Relaxed structures from a DFT study of Fe on Hf's site in HfO2 (Pca21)

They can include metastable forms and reference structures, such as a clean host or a free molecule. Learned potentials proposed many of the starting structures, and made any amorphous part.

A periodic cell (FeHf31O64, net moment 4 μB), relaxed in HSE06 with forces of up to 0.18 eV/Å left:
96
Lattice="10.4923 0 0 5.2462 -10.0601 0 5.2462 0 -10.1175" pbc="T T T"
Hf 13.283 -6.181 -10.079
Hf 18.508 -6.244 -10.055
Hf 10.661 -3.862 -10.115
Fe 10.794 -8.724 -9.895
O 19.862 -9.763 -8.987
O 14.527 -9.869 -8.871
O 11.931 -0.161 -8.873
O 6.638 -0.071 -8.905
O 11.902 -5.197 -8.827
O 17.151 -5.215 -8.839
O 9.275 -4.811 -8.84
O 14.521 -4.825 -8.842
O 16.447 -7.867 -8.322
O 13.829 -7.177 -8.286
O 5.962 -2.823 -8.328
O 11.208 -2.838 -8.338
O 8.55 -2.128 -8.299
O 13.829 -2.104 -8.307
O 11.21 -7.853 -8.168
O 8.563 -7.149 -8.242
Hf 12.972 -8.859 -7.563
Hf 18.197 -8.86 -7.604
Hf 15.575 -6.191 -7.563
Hf 7.699 -3.83 -7.577
Hf 12.952 -3.816 -7.572
Hf 10.33 -1.163 -7.603
Hf 5.089 -1.116 -7.648
Hf 10.313 -6.151 -7.538
O 9.103 -9.851 -6.383
O 6.485 -0.189 -6.357
O 11.724 -0.182 -6.35
O 14.356 -9.862 -6.344
O 6.453 -5.201 -6.309
O 11.709 -5.193 -6.295
O 9.072 -4.828 -6.301
O 14.321 -4.828 -6.31
O 7.17 -7.888 -5.79
O 15.045 -7.189 -5.765
O 7.16 -2.859 -5.775
O 12.405 -2.843 -5.785
O 9.797 -2.17 -5.809
O 4.549 -2.15 -5.812
O 12.443 -7.904 -5.722
O 9.797 -7.177 -5.728
Hf 10.673 -8.886 -5.067
Hf 15.918 -8.898 -5.071
Hf 5.406 -3.83 -5.055
Hf 8.056 -1.175 -5.07
Hf 13.302 -1.163 -5.085
Hf 8.037 -6.215 -5.033
Hf 13.295 -6.198 -5.028
Hf 10.662 -3.834 -5.016
O 9.264 -9.875 -3.82
O 14.528 -9.875 -3.839
O 6.647 -5.231 -3.774
O 11.915 -5.224 -3.771
O 9.284 -4.869 -3.78
O 14.545 -4.856 -3.773
O 6.648 -0.21 -3.813
O 11.898 -0.192 -3.828
O 3.327 -2.195 -3.283
O 8.595 -2.221 -3.312
O 5.951 -7.91 -3.245
O 11.173 -7.906 -3.247
O 8.532 -7.214 -3.199
O 13.84 -7.208 -3.206
O 5.951 -2.871 -3.246
O 11.208 -2.879 -3.22
Hf 7.651 -8.943 -2.513
Hf 12.94 -8.913 -2.543
Hf 5.105 -6.225 -2.538
Hf 10.305 -6.229 -2.516
Hf 7.709 -3.854 -2.531
Hf 12.95 -3.87 -2.501
Hf 5.06 -1.181 -2.547
Hf 10.316 -1.15 -2.5
O 14.191 -10.034 -1.401
O 9.073 -9.878 -1.275
O 9.068 -4.853 -1.251
O 1.25 -0.258 -1.291
O 6.396 -0.192 -1.271
O 6.455 -5.267 -1.236
O 11.688 -5.248 -1.245
O 3.842 -4.989 -1.241
O 4.503 -2.215 -0.758
O 12.417 -7.898 -0.721
O 9.73 -7.222 -0.711
O 1.943 -2.911 -0.697
O 7.153 -2.867 -0.741
O 9.783 -2.207 -0.725
O 7.095 -7.965 -0.582
O 4.627 -7.402 -0.573
Hf 10.656 -8.895 -0.008
Hf 10.665 -3.86 -0.001
Hf 2.764 -1.163 -0.03
Hf 8.036 -1.166 -0.04

A periodic cell (FeHf31O64, charge -1, net moment 5 μB), relaxed in HSE06 with forces of up to 0.22 eV/Å left:
96
Lattice="10.4923 0 0 5.2462 -10.0601 0 5.2462 0 -10.1175" pbc="T T T"
Hf 15.896 -8.888 -10.116
Hf 13.276 -6.209 -10.106
Hf 18.555 -6.238 -10.101
Hf 15.914 -3.867 -10.108
Hf 10.658 -3.846 -10.113
Fe 10.732 -8.756 -10.005
O 14.518 -9.871 -8.86
O 19.79 -9.834 -8.91
O 11.899 -0.189 -8.861
O 11.91 -5.21 -8.841
O 17.159 -5.228 -8.847
O 9.288 -4.838 -8.843
O 14.53 -4.84 -8.841
O 6.671 -0.193 -8.819
O 11.208 -7.877 -8.274
O 16.45 -7.893 -8.307
O 8.573 -7.18 -8.277
O 13.829 -7.202 -8.305
O 5.955 -2.858 -8.307
O 11.208 -2.855 -8.31
O 8.578 -2.173 -8.306
O 13.831 -2.154 -8.299
Hf 12.94 -8.888 -7.583
Hf 18.215 -8.895 -7.615
Hf 10.327 -6.193 -7.569
Hf 15.575 -6.207 -7.581
Hf 7.699 -3.852 -7.582
Hf 12.955 -3.842 -7.577
Hf 10.32 -1.172 -7.598
Hf 5.088 -1.132 -7.63
O 9.097 -9.864 -6.342
O 14.339 -9.875 -6.337
O 6.454 -5.217 -6.314
O 11.707 -5.208 -6.309
O 9.077 -4.842 -6.311
O 14.327 -4.842 -6.313
O 6.462 -0.187 -6.313
O 11.723 -0.197 -6.336
O 7.176 -7.895 -5.791
O 12.42 -7.892 -5.76
O 9.797 -7.193 -5.76
O 15.039 -7.203 -5.779
O 7.168 -2.863 -5.773
O 12.416 -2.859 -5.769
O 4.547 -2.163 -5.785
O 9.796 -2.172 -5.792
Hf 15.923 -8.896 -5.072
Hf 8.05 -1.175 -5.055
Hf 13.299 -1.168 -5.061
Hf 10.667 -8.887 -5.05
Hf 8.038 -6.215 -5.043
Hf 13.295 -6.207 -5.041
Hf 5.415 -3.848 -5.048
Hf 10.665 -3.845 -5.032
O 9.279 -9.878 -3.8
O 14.536 -9.869 -3.82
O 6.665 -5.216 -3.782
O 11.911 -5.22 -3.784
O 9.288 -4.855 -3.786
O 14.54 -4.856 -3.778
O 6.662 -0.195 -3.79
O 11.902 -0.189 -3.796
O 5.952 -7.883 -3.278
O 3.325 -2.18 -3.256
O 8.585 -2.194 -3.281
O 11.187 -7.894 -3.246
O 8.565 -7.208 -3.234
O 13.82 -7.204 -3.235
O 5.948 -2.858 -3.245
O 11.197 -2.864 -3.23
Hf 7.657 -8.89 -2.491
Hf 12.949 -8.902 -2.52
Hf 5.079 -6.234 -2.492
Hf 10.316 -6.214 -2.517
Hf 7.702 -3.85 -2.522
Hf 12.943 -3.86 -2.511
Hf 5.066 -1.173 -2.522
Hf 10.321 -1.143 -2.489
O 14.23 -9.983 -1.349
O 9.064 -9.871 -1.265
O 6.451 -5.215 -1.251
O 11.705 -5.231 -1.257
O 3.834 -4.87 -1.25
O 9.072 -4.849 -1.257
O 6.41 -0.179 -1.261
O 1.2 -0.18 -1.24
O 7.152 -7.879 -0.708
O 12.407 -7.902 -0.711
O 4.554 -7.266 -0.692
O 9.785 -7.198 -0.712
O 1.92 -2.87 -0.711
O 7.155 -2.851 -0.727
O 4.52 -2.176 -0.726
O 9.785 -2.201 -0.714
Hf 8.052 -1.157 -0.004
Hf 2.751 -1.149 -0.001

A periodic cell (FeHf31O64, charge -2, net moment 4 μB), relaxed in HSE06:
96
Lattice="10.4923 0 0 5.2462 -10.0601 0 5.2462 0 -10.1175" pbc="T T T"
Hf 15.916 -3.87 -10.105
Hf 10.654 -3.842 -10.116
Hf 13.304 -1.151 -10.115
Fe 10.701 -8.789 -9.997
O 14.505 -9.87 -8.865
O 19.716 -9.871 -8.851
O 9.278 -4.834 -8.85
O 11.868 -0.207 -8.869
O 11.9 -5.222 -8.849
O 17.144 -5.231 -8.846
O 14.524 -4.841 -8.844
O 6.666 -0.239 -8.8
O 16.442 -7.904 -8.301
O 8.566 -7.179 -8.28
O 13.824 -7.208 -8.314
O 5.943 -2.871 -8.296
O 11.2 -2.866 -8.299
O 8.579 -2.183 -8.299
O 13.826 -2.182 -8.298
O 11.208 -7.89 -8.144
Hf 12.917 -8.895 -7.59
Hf 18.211 -8.909 -7.624
Hf 10.32 -6.206 -7.569
Hf 15.571 -6.21 -7.593
Hf 7.692 -3.86 -7.588
Hf 12.949 -3.859 -7.583
Hf 10.308 -1.173 -7.605
Hf 5.078 -1.132 -7.627
O 11.728 -0.202 -6.351
O 9.099 -9.857 -6.321
O 14.342 -9.878 -6.339
O 6.452 -5.222 -6.318
O 11.709 -5.219 -6.311
O 9.075 -4.836 -6.31
O 14.332 -4.841 -6.32
O 6.463 -0.2 -6.298
O 7.184 -7.895 -5.791
O 15.042 -7.199 -5.788
O 7.172 -2.865 -5.771
O 12.421 -2.865 -5.765
O 4.549 -2.166 -5.776
O 9.801 -2.169 -5.786
O 12.447 -7.917 -5.713
O 9.805 -7.178 -5.735
Hf 15.927 -8.896 -5.085
Hf 8.054 -1.174 -5.054
Hf 13.303 -1.168 -5.059
Hf 10.673 -8.883 -5.048
Hf 8.039 -6.213 -5.042
Hf 13.3 -6.206 -5.043
Hf 5.42 -3.853 -5.048
Hf 10.666 -3.848 -5.038
O 9.285 -9.88 -3.797
O 14.539 -9.863 -3.821
O 6.68 -5.199 -3.791
O 11.91 -5.218 -3.789
O 9.294 -4.845 -3.786
O 14.537 -4.85 -3.784
O 6.669 -0.194 -3.783
O 11.897 -0.179 -3.826
O 5.951 -7.876 -3.298
O 8.585 -2.188 -3.278
O 11.184 -7.9 -3.228
O 8.574 -7.203 -3.243
O 13.81 -7.198 -3.249
O 11.194 -2.858 -3.232
O 5.946 -2.85 -3.245
O 3.323 -2.171 -3.248
Hf 7.652 -8.885 -2.492
Hf 12.957 -8.896 -2.515
Hf 5.069 -6.241 -2.477
Hf 10.318 -6.212 -2.521
Hf 12.94 -3.852 -2.515
Hf 7.702 -3.845 -2.521
Hf 5.07 -1.162 -2.519
Hf 10.331 -1.135 -2.485
O 14.241 -9.98 -1.345
O 9.094 -9.845 -1.266
O 6.45 -5.19 -1.262
O 11.71 -5.23 -1.266
O 3.836 -4.807 -1.26
O 9.074 -4.847 -1.263
O 1.287 -0.259 -1.301
O 6.427 -0.18 -1.263
O 7.179 -7.841 -0.774
O 4.502 -7.178 -0.751
O 12.406 -7.907 -0.703
O 9.805 -7.179 -0.704
O 1.928 -2.887 -0.691
O 7.156 -2.846 -0.722
O 4.531 -2.155 -0.716
O 9.791 -2.199 -0.711
Hf 10.649 -8.888 -0.005
Hf 8.019 -6.22 -0.005
Hf 13.327 -6.232 -0.003
Hf 2.749 -1.138 -0.01

A periodic cell (FeHf31O64, charge -3, net moment 3 μB), relaxed in HSE06 with forces of up to 0.14 eV/Å left:
96
Lattice="10.4923 0 0 5.2462 -10.0601 0 5.2462 0 -10.1175" pbc="T T T"
Hf 13.219 -6.259 -10.095
Hf 15.905 -3.882 -10.108
Fe 10.955 -8.361 -9.714
O 14.499 -9.869 -8.89
O 19.683 -9.876 -8.863
O 9.26 -4.82 -8.865
O 11.849 -0.211 -8.895
O 11.89 -5.207 -8.815
O 17.134 -5.238 -8.848
O 14.517 -4.85 -8.843
O 6.658 -0.216 -8.827
O 16.426 -7.912 -8.302
O 8.561 -7.169 -8.278
O 13.777 -7.194 -8.266
O 5.941 -2.865 -8.302
O 11.199 -2.865 -8.3
O 8.572 -2.177 -8.299
O 13.832 -2.191 -8.307
Hf 18.217 -8.917 -7.655
O 11.084 -8.032 -7.706
Hf 5.079 -1.101 -7.663
Hf 12.911 -8.911 -7.572
Hf 10.314 -6.201 -7.551
Hf 15.567 -6.21 -7.596
Hf 7.686 -3.858 -7.601
Hf 12.957 -3.857 -7.58
Hf 10.304 -1.173 -7.629
O 14.363 -9.887 -6.362
O 11.745 -0.213 -6.389
O 9.113 -9.852 -6.34
O 6.451 -5.228 -6.321
O 11.724 -5.235 -6.293
O 9.082 -4.84 -6.327
O 14.339 -4.836 -6.319
O 6.496 -0.258 -6.3
O 7.196 -7.904 -5.807
O 15.055 -7.191 -5.789
O 7.186 -2.89 -5.765
O 12.422 -2.874 -5.763
O 4.554 -2.169 -5.793
O 9.811 -2.176 -5.796
O 12.521 -7.971 -5.596
O 9.806 -7.126 -5.649
Hf 10.695 -8.866 -5.102
Hf 15.931 -8.905 -5.119
Hf 5.422 -3.85 -5.051
Hf 8.059 -1.183 -5.064
Hf 13.315 -1.171 -5.088
Hf 8.032 -6.218 -5.036
Hf 13.311 -6.206 -5.029
Hf 10.667 -3.855 -5.033
O 14.536 -9.861 -3.851
O 11.886 -0.187 -3.885
O 9.288 -9.878 -3.833
O 6.681 -5.195 -3.781
O 11.911 -5.22 -3.78
O 14.544 -4.856 -3.788
O 9.289 -4.843 -3.784
O 6.66 -0.205 -3.796
O 5.944 -7.883 -3.345
O 3.321 -2.172 -3.267
O 8.583 -2.204 -3.295
O 11.16 -7.915 -3.213
O 8.56 -7.202 -3.239
O 13.808 -7.182 -3.22
O 11.187 -2.864 -3.233
O 5.94 -2.849 -3.247
Hf 7.645 -8.92 -2.548
Hf 12.95 -8.899 -2.539
Hf 5.08 -6.259 -2.474
Hf 10.295 -6.225 -2.517
Hf 7.701 -3.847 -2.511
Hf 12.935 -3.847 -2.513
Hf 5.07 -1.151 -2.542
Hf 10.324 -1.127 -2.489
O 14.202 -10.026 -1.402
O 1.365 -0.351 -1.391
O 9.105 -9.825 -1.29
O 11.7 -5.24 -1.267
O 9.055 -4.855 -1.258
O 3.831 -4.795 -1.271
O 6.417 -0.179 -1.28
O 6.434 -5.18 -1.247
O 7.165 -7.817 -0.902
O 4.5 -7.156 -0.758
O 12.407 -7.911 -0.706
O 9.788 -7.174 -0.674
O 1.934 -2.914 -0.673
O 7.15 -2.839 -0.722
O 9.796 -2.206 -0.718
O 4.525 -2.147 -0.728
Hf 10.646 -8.892 -0.025
Hf 13.332 -6.228 -0.015
Hf 5.399 -3.834 0
Hf 2.74 -1.127 -0.034
Hf 8.065 -1.136 -0.011

A periodic cell (FeHf31O64, charge -4, net moment 2 μB), relaxed in HSE06 with forces of up to 0.17 eV/Å left:
96
Lattice="10.4923 0 0 5.2462 -10.0601 0 5.2462 0 -10.1175" pbc="T T T"
Hf 15.894 -3.895 -10.105
Hf 10.645 -3.824 -10.107
Hf 13.182 -6.325 -10.001
Fe 11.059 -8.043 -9.667
O 14.489 -9.875 -8.899
O 9.256 -4.813 -8.865
O 11.828 -0.216 -8.903
O 19.639 -9.903 -8.846
O 17.14 -5.246 -8.85
O 11.916 -5.135 -8.803
O 14.527 -4.856 -8.834
O 6.649 -0.322 -8.802
O 16.412 -7.923 -8.299
O 8.53 -7.16 -8.263
O 5.928 -2.898 -8.282
O 11.207 -2.848 -8.287
O 8.582 -2.192 -8.303
O 13.839 -2.207 -8.316
O 13.802 -7.141 -8.15
Hf 18.214 -8.924 -7.661
O 11.048 -8.077 -7.745
Hf 5.08 -1.102 -7.667
Hf 12.891 -8.914 -7.621
Hf 10.329 -6.211 -7.583
Hf 15.587 -6.204 -7.581
Hf 7.688 -3.859 -7.604
Hf 12.976 -3.85 -7.565
Hf 10.296 -1.173 -7.632
O 14.366 -9.889 -6.373
O 11.756 -0.226 -6.4
O 9.114 -9.853 -6.334
O 6.47 -5.226 -6.309
O 11.734 -5.243 -6.293
O 9.091 -4.83 -6.328
O 14.359 -4.823 -6.302
O 6.49 -0.249 -6.29
O 7.199 -7.91 -5.818
O 15.075 -7.179 -5.763
O 7.188 -2.882 -5.767
O 4.554 -2.175 -5.787
O 9.816 -2.175 -5.786
O 9.813 -7.136 -5.677
O 12.426 -2.879 -5.746
O 12.506 -7.956 -5.614
Hf 10.698 -8.866 -5.097
Hf 15.927 -8.914 -5.142
Hf 8.05 -6.224 -5.051
Hf 8.061 -1.176 -5.067
Hf 13.32 -1.173 -5.087
Hf 13.32 -6.21 -5.035
Hf 5.432 -3.851 -5.043
Hf 10.67 -3.866 -5.036
O 14.537 -9.865 -3.854
O 11.878 -0.202 -3.899
O 9.297 -9.895 -3.836
O 6.701 -5.201 -3.775
O 11.919 -5.225 -3.776
O 9.299 -4.855 -3.784
O 14.564 -4.864 -3.775
O 6.67 -0.2 -3.789
O 5.936 -7.889 -3.402
O 8.588 -7.226 -3.286
O 3.317 -2.18 -3.261
O 8.579 -2.212 -3.296
O 11.163 -7.914 -3.204
O 13.812 -7.185 -3.228
O 11.184 -2.876 -3.224
O 5.942 -2.846 -3.248
Hf 7.632 -8.916 -2.574
Hf 12.955 -8.891 -2.532
Hf 5.113 -6.277 -2.478
Hf 10.278 -6.227 -2.498
Hf 7.706 -3.858 -2.489
Hf 12.939 -3.86 -2.505
Hf 5.069 -1.155 -2.538
Hf 10.321 -1.135 -2.49
O 14.192 -10.04 -1.409
O 1.36 -0.344 -1.404
O 9.091 -9.813 -1.298
O 11.702 -5.254 -1.26
O 9.06 -4.857 -1.255
O 3.83 -4.808 -1.261
O 6.409 -0.175 -1.283
O 6.407 -5.151 -1.239
O 7.104 -7.717 -1.071
O 4.474 -7.213 -0.803
O 12.396 -7.911 -0.698
O 9.756 -7.189 -0.655
O 1.928 -2.918 -0.671
O 7.143 -2.825 -0.726
O 9.796 -2.209 -0.714
O 4.52 -2.141 -0.731
Hf 10.635 -8.9 -0.027
Hf 13.348 -6.237 -0.007
Hf 2.717 -1.116 -0.041
Hf 8.063 -1.133 -0.005

A periodic cell (FeHf31O64, charge +2, net moment 4 μB), relaxed in HSE06:
96
Lattice="10.4923 0 0 5.2462 -10.0601 0 5.2462 0 -10.1175" pbc="T T T"
Hf 15.89 -8.873 -10.093
Hf 13.309 -6.156 -10.069
Hf 10.682 -3.88 -10.098
Hf 8.036 -1.225 -10.079
Hf 18.477 -6.255 -10.019
Fe 10.921 -8.781 -9.916
O 19.949 -9.796 -9.022
O 14.571 -9.887 -8.85
O 6.701 -0.08 -8.889
O 11.915 -5.206 -8.819
O 17.154 -5.203 -8.841
O 9.286 -4.831 -8.832
O 14.532 -4.818 -8.831
O 11.961 -0.146 -8.843
O 11.207 -7.887 -8.351
O 6.002 -2.802 -8.353
O 16.474 -7.845 -8.326
O 8.589 -7.169 -8.261
O 13.846 -7.181 -8.286
O 11.237 -2.836 -8.346
O 8.597 -2.155 -8.308
O 13.849 -2.113 -8.296
Hf 13.023 -8.876 -7.56
Hf 18.215 -8.856 -7.583
Hf 10.321 -6.168 -7.563
Hf 7.701 -3.836 -7.568
Hf 12.971 -3.82 -7.563
Hf 10.365 -1.171 -7.577
Hf 5.104 -1.12 -7.644
Hf 15.578 -6.188 -7.547
O 9.115 -9.855 -6.387
O 6.497 -0.181 -6.359
O 14.366 -9.871 -6.332
O 6.468 -5.201 -6.308
O 11.711 -5.207 -6.315
O 9.095 -4.84 -6.315
O 14.324 -4.832 -6.289
O 11.736 -0.182 -6.306
O 7.164 -7.887 -5.789
O 12.4 -7.871 -5.807
O 9.786 -7.197 -5.779
O 15.031 -7.202 -5.763
O 7.159 -2.855 -5.781
O 12.377 -2.841 -5.78
O 9.785 -2.184 -5.821
O 4.535 -2.15 -5.801
Hf 10.661 -8.9 -5.076
Hf 15.914 -8.891 -5.058
Hf 10.642 -3.88 -5.113
Hf 5.413 -3.822 -5.051
Hf 8.049 -1.173 -5.066
Hf 13.292 -1.163 -5.081
Hf 8.04 -6.22 -5.039
Hf 13.29 -6.206 -5.026
O 9.24 -9.879 -3.81
O 14.485 -9.828 -3.834
O 6.662 -5.223 -3.774
O 11.922 -5.164 -3.776
O 14.567 -4.86 -3.756
O 9.316 -4.843 -3.783
O 6.625 -0.212 -3.81
O 11.871 -0.236 -3.73
O 5.966 -7.9 -3.267
O 11.169 -7.87 -3.296
O 3.24 -2.241 -3.296
O 8.645 -2.228 -3.314
O 8.536 -7.202 -3.215
O 13.833 -7.194 -3.207
O 5.945 -2.855 -3.243
O 11.229 -2.791 -3.245
Hf 12.883 -8.88 -2.551
Hf 5.131 -6.233 -2.555
Hf 7.659 -8.9 -2.498
Hf 10.308 -6.214 -2.518
Hf 13.033 -3.959 -2.458
Hf 7.705 -3.849 -2.528
Hf 5.027 -1.183 -2.528
Hf 10.209 -1.025 -2.455
O 8.801 -0.001 -1.411
O 8.956 -9.962 -1.27
O 9.08 -4.837 -1.254
O 6.296 -0.169 -1.256
O 6.23 -10.024 -1.175
O 6.465 -5.283 -1.234
O 11.69 -5.218 -1.25
O 3.853 -5.061 -1.216
O 1.903 -2.851 -0.76
O 4.481 -2.277 -0.775
O 12.406 -7.88 -0.731
O 9.728 -7.234 -0.744
O 7.147 -2.87 -0.746
O 9.774 -2.196 -0.747
O 4.704 -7.57 -0.579
O 7.187 -7.956 -0.545
Hf 10.658 -3.837 0
Hf 8.01 -1.188 -0.004

A periodic cell (FeHf31O64, charge +4), relaxed in HSE06 with forces of up to 0.11 eV/Å left:
96
Lattice="10.4923 0 0 5.2462 -10.0601 0 5.2462 0 -10.1175" pbc="T T T"
Hf 15.889 -8.873 -10.084
Hf 13.302 -6.152 -10.067
Hf 10.684 -3.875 -10.077
Hf 15.897 -3.822 -10.108
Hf 18.46 -6.258 -9.999
Hf 8.05 -1.26 -10.05
Fe 10.92 -8.753 -9.936
O 19.938 -9.763 -9.047
O 6.698 -0.068 -8.918
O 14.57 -9.889 -8.837
O 11.91 -5.211 -8.81
O 17.141 -5.189 -8.835
O 9.281 -4.829 -8.825
O 14.523 -4.816 -8.829
O 11.964 -0.143 -8.836
O 11.21 -7.882 -8.364
O 6.028 -2.771 -8.371
O 16.489 -7.838 -8.331
O 8.593 -7.163 -8.253
O 13.855 -7.182 -8.29
O 11.263 -2.83 -8.346
O 8.621 -2.171 -8.299
O 13.878 -2.111 -8.282
Hf 5.123 -1.06 -7.746
Hf 13.019 -8.869 -7.571
Hf 18.225 -8.855 -7.584
Hf 10.33 -6.16 -7.566
Hf 15.58 -6.19 -7.57
Hf 7.704 -3.84 -7.571
Hf 12.98 -3.824 -7.575
Hf 10.369 -1.177 -7.584
O 9.111 -9.902 -6.382
O 6.469 -0.208 -6.368
O 14.355 -9.874 -6.331
O 6.517 -5.253 -6.31
O 11.739 -5.199 -6.307
O 9.116 -4.829 -6.313
O 14.375 -4.792 -6.273
O 11.714 -0.178 -6.308
O 7.154 -7.914 -5.77
O 12.405 -7.878 -5.805
O 9.777 -7.214 -5.79
O 15.03 -7.187 -5.776
O 7.12 -2.859 -5.776
O 12.448 -2.816 -5.781
O 4.533 -2.206 -5.826
O 9.801 -2.19 -5.812
Hf 10.665 -8.904 -5.08
Hf 15.875 -8.9 -5.122
Hf 8.056 -6.235 -5.077
Hf 10.655 -3.889 -5.1
Hf 8.052 -1.184 -5.064
Hf 13.29 -6.205 -5.029
Hf 5.483 -3.961 -5.02
Hf 13.214 -1.093 -5.04
O 9.251 -9.896 -3.8
O 14.506 -9.814 -3.83
O 6.656 -5.247 -3.768
O 11.937 -5.171 -3.765
O 9.322 -4.881 -3.786
O 6.63 -0.215 -3.816
O 14.556 -4.851 -3.733
O 11.851 -0.194 -3.731
O 11.142 -7.856 -3.301
O 6.036 -7.833 -3.265
O 5.944 -2.867 -3.269
O 11.234 -2.785 -3.251
O 3.22 -2.212 -3.295
O 8.645 -2.236 -3.325
O 8.423 -7.251 -3.233
O 13.901 -7.232 -3.215
Hf 12.869 -8.885 -2.546
Hf 5.078 -6.159 -2.488
Hf 10.325 -6.192 -2.488
Hf 13.014 -3.928 -2.451
Hf 7.71 -3.844 -2.513
Hf 5.04 -1.207 -2.513
Hf 7.696 -8.976 -2.436
Hf 10.195 -1.036 -2.446
O 8.782 -0.006 -1.419
O 9.073 -4.84 -1.252
O 6.291 -0.163 -1.254
O 6.199 -9.987 -1.203
O 8.967 -9.993 -1.241
O 6.459 -5.264 -1.221
O 11.672 -5.209 -1.246
O 3.827 -5.048 -1.2
O 9.702 -7.252 -0.766
O 7.139 -2.858 -0.759
O 1.885 -2.841 -0.762
O 4.473 -2.299 -0.78
O 12.391 -7.864 -0.747
O 9.761 -2.187 -0.74
O 4.703 -7.545 -0.604
O 7.187 -7.955 -0.547
Hf 7.995 -1.183 -0.006

A periodic cell (FeHf31O64, charge +3, net moment 5 μB), relaxed in HSE06:
96
Lattice="10.4923 0 0 5.2462 -10.0601 0 5.2462 0 -10.1175" pbc="T T T"
Hf 15.887 -8.871 -10.079
Hf 13.327 -6.157 -10.056
Hf 10.692 -3.864 -10.083
Hf 8.033 -1.235 -10.064
Hf 13.278 -1.202 -10.089
Hf 18.484 -6.269 -10.014
Fe 10.928 -8.775 -9.91
O 19.955 -9.798 -9.004
O 6.708 -0.08 -8.885
O 14.574 -9.887 -8.848
O 11.923 -5.203 -8.815
O 17.162 -5.209 -8.837
O 9.291 -4.832 -8.842
O 14.547 -4.819 -8.834
O 11.967 -0.144 -8.849
O 6.018 -2.799 -8.36
O 11.22 -7.886 -8.343
O 16.488 -7.845 -8.332
O 8.597 -7.169 -8.255
O 13.861 -7.176 -8.273
O 11.252 -2.826 -8.348
O 8.614 -2.161 -8.3
O 13.874 -2.113 -8.29
Hf 13.029 -8.873 -7.561
Hf 18.23 -8.863 -7.584
Hf 10.324 -6.17 -7.572
Hf 15.602 -6.185 -7.552
Hf 7.708 -3.841 -7.569
Hf 12.984 -3.809 -7.578
Hf 10.374 -1.166 -7.578
Hf 5.128 -1.117 -7.635
O 9.126 -9.852 -6.381
O 6.511 -0.171 -6.355
O 14.383 -9.867 -6.33
O 6.479 -5.204 -6.298
O 11.731 -5.208 -6.322
O 9.114 -4.833 -6.317
O 14.342 -4.812 -6.31
O 11.752 -0.183 -6.313
O 7.16 -7.883 -5.784
O 12.401 -7.861 -5.811
O 9.792 -7.193 -5.777
O 7.164 -2.852 -5.782
O 12.386 -2.846 -5.784
O 9.797 -2.174 -5.808
O 4.548 -2.143 -5.787
O 15.02 -7.195 -5.745
Hf 10.66 -8.899 -5.079
Hf 15.919 -8.892 -5.071
Hf 13.275 -6.157 -5.125
Hf 10.65 -3.87 -5.115
Hf 8.051 -1.171 -5.083
Hf 13.297 -1.161 -5.088
Hf 8.055 -6.222 -5.044
Hf 5.427 -3.816 -5.045
O 9.223 -9.874 -3.804
O 14.441 -9.776 -3.817
O 6.7 -5.207 -3.762
O 11.97 -5.207 -3.773
O 14.576 -4.911 -3.768
O 9.348 -4.837 -3.778
O 6.583 -0.263 -3.815
O 11.849 -0.227 -3.735
O 5.905 -7.88 -3.265
O 11.206 -7.871 -3.3
O 3.239 -2.251 -3.307
O 8.644 -2.2 -3.322
O 13.871 -7.268 -3.2
O 8.529 -7.208 -3.212
O 5.937 -2.883 -3.222
O 11.235 -2.81 -3.238
Hf 12.808 -9.017 -2.513
Hf 7.651 -8.908 -2.49
Hf 5.226 -6.164 -2.534
Hf 10.314 -6.221 -2.512
Hf 13.041 -3.965 -2.454
Hf 7.738 -3.822 -2.516
Hf 4.997 -1.208 -2.536
Hf 10.214 -1.021 -2.451
O 8.813 -0.017 -1.381
O 8.939 -9.974 -1.271
O 11.699 -5.224 -1.255
O 9.092 -4.846 -1.252
O 6.282 -0.17 -1.266
O 6.222 -10.014 -1.178
O 6.493 -5.261 -1.216
O 3.859 -5.097 -1.237
O 12.411 -7.88 -0.759
O 1.917 -2.86 -0.759
O 4.478 -2.287 -0.777
O 9.785 -2.211 -0.764
O 9.734 -7.242 -0.744
O 7.161 -2.864 -0.735
O 4.714 -7.565 -0.551
O 7.188 -7.948 -0.548
Hf 10.673 -3.843 -0.005
